crystal, symmetry, case, theory, remark, result, measured
NiZrO₃, R-3, +1% biaxial strain in the (10-10) plane, HSE06, without LO-TO splitting, maximum zone-center phonon frequency (no LO-TO splitting) 667 cm-1, -
SnPb₂S₂I₂, C2/m, -, SCAN+rVV10, -, atomic volume 33.5 Å^3/atom, -
CdAg, I4₁/amd, -, HSE06, -, average DOS within approximately ±0.2 eV of the Fermi level 0.247 states/eV per atom, -
KCaScF₆, P-6, -, revTPSS, -, formation enthalpy -3.63 eV atom⁻¹, -
BeZn₄S₃Se₂, R3m, -, PBEsol, -, hole effective mass mh* harmonically averaged over directions 0.374 m0; modulus of rigidity (Hill average) 33.69 GPa; Hill-averaged Young's modulus 87.84 GPa; elastic modulus C11 118.9 GPa; elastic modulus C12 54.68 GPa, -
Ta₃Zr₃CN₂, P3m1, -, r²SCAN, -, bulk resistivity at room temperature 63.9 uOhm cm, -
MgSb₂, I4₁22, -, optB86b-vdW, -, hole effective mass mh* harmonically averaged over directions 0.175 m0, -
CsBi2F7, Cmmm, -, PBEsol, -, "lowest zone-centre optic mode frequency (negative when imaginary) -31.28 cm-1; relative permittivity εr (electronic contribution, averaged over directions) 2.926; direction-averaged n(0) 1.711", -
V2NSb, P63/mmc, on the lattice of V2NAs, TPSS, -, average DOS within approximately ±0.2 eV of the Fermi level 0.998 states/eV per atom, -
ordered Sc₀.₇₅Al₀.₂₅N, I4/mmm, "+1% biaxial strain in the (001) plane, other dimensions held", SevenNet-l3i5 (machine-learned potential), -, strain-induced change in total energy 3.188 meV/atom; average in-plane stress (tensile positive) 4.567 GPa, -
In₄AlGaP₂As₄, Cm, -, PBEsol, -, longitudinal sound velocity vl (polycrystalline) 4.616 km/s; polycrystalline transverse sound velocity 2.545 km/s; Debye temperature from elastic wave velocities 287.2 K, -
Au₂AgCu, Immm, -, r2SCAN+rVV10, -, average DOS within approximately ±0.2 eV of the Fermi level 0.251 states/eV per atom; mean Fermi velocity ⟨vF⟩ 11.59 10⁵ m/s, -
Cd₅HgSe₆, P3m1, -, HSE06, -, calculated Eg (direct) 1.052 eV, -
Sn4GeTe5, I4, -, HISS, -, calculated band gap 0.81 eV, -
Ag₂CdGeSe₃Te, Cm, "+1.6% biaxial strain in the (010) plane, other dimensions held", PBEsol, -, lowest zone-centre optic mode frequency (negative when imaginary) 31.92 cm-1, -
Au₂Si, Cmcm, -, WC, doubtful: it includes the strain energy of another functional's geometry, ΔE relative to Fm-3m 82.59 meV/atom, -
K2SrPb2Se4, C2/m, -, PBEsol, -, lowest zone-centre optic mode frequency (negative when imaginary) 32.31 cm-1, -
TiVGe, I4/mmm, -, r²SCAN, -, formation enthalpy -0.64 eV atom⁻¹, -
TiPt5P, P4/mmm, -, PET-OMat-S (machine-learned potential), -, elastic modulus C44 60.60 GPa; Poisson's ratio (Hill) 0.350; longitudinal sound velocity vl (polycrystalline) 4.359 km/s; polycrystalline transverse sound velocity 2.092 km/s; Debye temperature from elastic wave velocities 281.0 K, -
Ag₂In₂TeSe₃, C2, -, LDA, -, formation enthalpy -0.31 eV atom⁻¹, -
TaV₃Ge₂C₂, P3m1, -, r²SCAN, -, mass density 8.435 g/cm^3; ⟨dNN⟩ 2.201 Å; unit-cell edge length a 3.070 Å; lattice constant c 12.13 Å; mean Ge-site bond distance (CN = 12) 2.852 Å, -
A-type lanthanum oxide, -, "+1.5% uniaxial strain along [1-100], other dimensions held", r²SCAN, without LO-TO splitting, maximum zone-center phonon frequency (no LO-TO splitting) 436 cm-1, "unstrained La2O3 (P-3m1): highest zone-centre phonon 408 cm⁻¹ (single crystal, Raman spectroscopy)"
Hf2CrIn, P4/mmm, -, OFR2, -, formation enthalpy -0.10 eV atom⁻¹, -
MgPb₅, P-62m, -, PBEsol+SOC, -, atomic volume 28.7 Å^3/atom, -